| compound | space group | system | method | remark | result | experiment |
|---|---|---|---|---|---|---|
| HfTiBC | Cmcm | - | DFT-r2SCAN | - | net spin moment 0.0 Bohr magnetons per atom | - |
| Pt<sub>3</sub>Rh<sub>4</sub>Se<sub>13</sub> | P3 | - | r2SCAN+rVV10 | - | average volume per atom 20 Å^3/atom | - |
| Ir2TlAs2 | I4/mmm | - | DFT-r2SCAN | - | crystallographic density D<sub>x</sub> 11.35 g cm⁻³; cohesive energy (E<sub>coh</sub>) 4.66 eV/atom; D(E<sub>F</sub>) 0.197 per eV per atom | - |
| Ti<sub>16</sub>Os<sub>16</sub>Ir<sub>16</sub>Ga<sub>15</sub>Ge | I-43m | - | DFT-r2SCAN | - | E<sub>f</sub> -0.7 eV/atom | - |
| ZnAl2Te4 | I-4 | - | a search for surface states (r2SCAN+rVV10) | may differ on a face or cut of like energy | theoretical total in-gap energy width of surface states 0.60 eV; theoretical energy by which filled surface states extend into the bandgap 0.60 eV; theoretical extent of unoccupied surface states into the band gap 0.00 eV | - |
| HgW4S8 | Amm2 | - | DFT-r2SCAN | - | B<sub>0</sub> 27 GPa | - |
| GdAgHg<sub>7</sub>Cd<sub>3</sub>Te<sub>4</sub>Se<sub>8</sub> | P1 | - | r2SCAN+rVV10 | - | crystallographic density D<sub>x</sub> 7.02 g cm⁻³; ΔE vs. competing phases 98 meV per atom; cohesive energy (E<sub>coh</sub>) 2.43 eV/atom | - |
| Nb4Ti4Sc2NaN11 | P63mc | - | DFT-r2SCAN | - | average volume per atom 10 Å^3/atom | - |
| Ca5In2Pb13 | P4/m | (121) surface | DFT-r2SCAN | - | γ<sub>surf</sub> 0.5 J/m^2 | - |
| Cs<sub>2</sub>AuIn<sub>6</sub> | I4/mmm | - | r2SCAN+rVV10 | - | area-weighted mean surface energy from the Wulff construction 0.27 J/m^2; Wulff area fraction of the main facet family 56 %; equilibrium morphology flatness 2.59; Wulff shape elongation 1; sphericity of the equilibrium crystal shape 0.79; energy of formation for a particle 5 nanometres in size -0.159 eV/atom | - |
| Cu<sub>2</sub>MoO<sub>4</sub> | P4/nbm | - | r2SCAN+U | - | B<sub>0</sub> 62 GPa | - |
| K<sub>2</sub>Sn<sub>2</sub>O<sub>3</sub> | R32 | - | DFT-HSE06 | - | theoretical E<sub>gap</sub> 1.7 eV | - |
| W<sub>2</sub>NiRh<sub>2</sub>Ir<sub>3</sub> | Amm2 | (122) surface, without spin polarization | DFT-r2SCAN | - | γ<sub>surf</sub> 3.0 J/m^2 | - |
| 6H-perovskite Ba<sub>3</sub>ZnRu<sub>2</sub>O<sub>9</sub> | - | - | DFT-r2SCAN | - | net spin moment 0.0 Bohr magnetons per atom | - |
| Cu3Au-type PtCu<sub>3</sub> | - | (110) surface | DFT-r2SCAN | - | work function φ 4.7 eV | - |
| Sr<sub>2</sub>PtO<sub>4</sub> | Pbca | gap: HSE06, wavelength: 589, thickness: 500 | an independent-particle absorption spectrum (r2SCAN, shifted to HSE06's gap) | - | theoretical blueshift of the optical absorption onset from the electronic band gap 0.20 eV; refractive index n (λ = 589 nm) 2.65; birefringence at a wavelength of 589 nm 0.479 | - |
| Sb2TeSe2 | R-3m | - | r2SCAN+rVV10 | - | average volume per atom 29 Å^3/atom | Sb2TeSe2 (R3m): volume 28.79 Å³/atom (diffraction) |
| Mn<sub>2</sub>Pd | Immm | - | DFT-r2SCAN | - | mean E<sub>vac</sub> for a set of vacancies 1.60 eV | - |
| Ag30Cu4Te3I32 | P2 | (001) surface | r2SCAN+rVV10 | - | γ<sub>surf</sub> 0.1 J/m^2 | - |
| GaAl4As5 | I-4 | - | DD-RSH-CAM with spin-orbit coupling | - | theoretical E<sub>gap</sub> 2.1 eV | - |
| antimony selenobromide (SbSeBr) | P321 | (0001) surface | r2SCAN+D4 | - | γ<sub>surf</sub> 0.1 J/m^2 | - |
| Ca3TeSeS | Imm2 | - | HSEsol | - | E<sub>f</sub> -2.1 eV/atom | - |
| K2BiF7 | P21/c | - | DFT-HSE06 | - | E<sub>f</sub> -2.4 eV/atom | - |
| Nd2WO6 | I41/acd | - | DFT-HSE06 | 4f levels left out | theoretical smallest direct band-gap energy E<sub>g</sub>,dir 4.58 eV; theoretical electronic band gap E<sub>g</sub> with SOC included 4.41 eV | - |